* ordered GeZnS0.5Te1.5 (P4/mmm): vdW-DF2 formation energy from the elements -0.20 eV per atom
* ordered Ga0.8Al0.2Sb (Cm): LAK (remark: doubtful: it includes the strain energy of another functional's geometry) formation energy from the elements -0.26 eV per atom
* Ag5In2 (P-1): PET-OMat-S (machine-learned potential) bulk modulus 67 GPa
* ZrTa3C3Si (R3m): PBEsol density of states within about 0.2 eV of the Fermi energy 0.470 states/eV per atom
* LaMnSiN (P4/nmm), spins alternating (001) planes: r2SCAN calculated band gap Eg 0.00 eV
* In4AlN3As2 (Cm): r2SCAN shortest Al–X distance (X in the first shell) 1.875 Å, distance from Al to its farthest first-shell neighbor 2.039 Å
* beta-tridymite SiO2 (P63/mmc), +3.6% shear strain between [1-100] and [0001]: HSE06 electron effective mass m* 0.60 m_e [measured: SiO2 (amorphous): electron mass 0.5 m_e (film, tunnelling effective mass, thermally grown thin oxide, Fowler-Nordheim tunnelling)]
* CrSb2Se6 (R3): LDA net magnetic moment μ 0.23 μB per atom
* Mn2PtIn (F-43m): LDA density of states within about 0.2 eV of the Fermi energy 0.679 states/eV per atom, ⟨vF⟩ 3.070 10⁵ m/s, spin polarization near the Fermi level -15.67 %, maximum site-projected spin moment 3.400 μB
* Ta4Nb2C3 (P3m1): HSE06 density of states within about 0.2 eV of the Fermi energy 0.198 states/eV per atom, polycrystalline shear modulus in the Voigt-Reuss-Hill approximation 149.5 GPa, modulus of elasticity (Hill average) 378.6 GPa, C11 490.5 GPa, C12 180.8 GPa, C13 138.7 GPa
* CrNb3C2N2 (P3m1): GAM formation energy from the elements 0.07 eV per atom
* YCuSi (P63/mmc): PBEsol bulk modulus 104 GPa
* HfS3 (P21/m), -1.5% uniaxial strain along [100]: HSE06+D3 distance from S to its farthest first-shell neighbor 2.667 Å, average Poisson strain 0.194 %
* CdH2F4 (Fddd): PBEsol (remark: doubtful: two programs disagree under PBEsol) hole effective mass (harmonic mean over directions) 6.546 m_e
* LaRu12B6 (R-3m): r2SCAN bulk modulus 260 GPa
* Li2NiBr5 (Cm), +1.6% biaxial strain in the (010) plane, other dimensions held: HSE06 calculated band gap Eg 1.05 eV
* SnC2N2Se2 (P-1): DD-r²SCANH calculated band gap Eg 3.30 eV
* Al6C3N2 (R-3m), +0.5% uniaxial strain along [1-100]: r2SCAN strain-induced change in total energy 0.177 meV per atom, uniaxial stress σ (positive in tension) 1.278 GPa
* Au7Cu (I4/mmm): vdW-DF3-opt2 (remark: doubtful) density of states within about 0.2 eV of the Fermi energy 0.261 states/eV per atom
* Ge6SnSSe6 (R3m): SevenNet-0 (machine-learned potential) formation energy from the elements -0.26 eV per atom
* ordered Mg0.5Zn0.5In2Se4 (R3m): HSE06 calculated direct gap Eg,dir 0.768 eV
* Pb3MgS4 (P4/mmm), +2% biaxial strain in the (001) plane: optB86b-vdW electron effective mass m* 0.17 m_e
* RbKMg2BiSb (Amm2): B1WC (remark: doubtful: it includes the strain energy of another functional's geometry) energy relative to the ordered Imm2 structure 0.201 meV per atom
* α-N (Pa-3), started as Pa-3: GW (G0W0@HSE06) calculated direct gap Eg,dir 14.18 eV [measured: N2 (Pa-3): optical gap 8.5 eV (film, 6 K, VUV absorption)]